Computed values

Formula  Symmetry  System  Theory  Volume [Å³ per atom]  experimental value
AgSbS  C2/m  at 1.5 GPa  DFT-r2SCAN  23.4  -
Re2Al  I4/mmm  -  rSCAN  14.2  -
wurtzite cadmium(II) telluride  -  +3% biaxial strain in the (11-20) plane  Stillinger-Weber (force field)  35.8  unstrained CdTe (F-43m): volume 34.01 Å³/atom (diffraction)
KYS2  P-3m1  -  DFT-r2SCAN  26.3  KYS2 (R-3m): volume 25.54 Å³/atom (293 K, diffraction)
Zr4TiCu  P4/mmm  -  DFT-r2SCAN  20.3  -
YPb2NbO6  C2/m  -  DFT (LDA)  13.9  -
ordered SnS0.5Se1.5  P-1  -  rVV10  26.8  -
cubic gallium monoarsenide  -  +3.6% uniaxial strain along [111]  SG4  23.1  unstrained GaAs (F-43m): volume 22.59 Å³/atom (diffraction)
Cu2Al3  P-3m1  -  DFT-PBEsol  14.5  -
GaB2NAs2  P3m1  -  DFT-HSE06  13.0  -
ScAlTa2O8  P2/m  -  DFT-r2SCAN  11.1  -
ScNiAl2  Cmcm  -  DFT (LDA)  15.2  -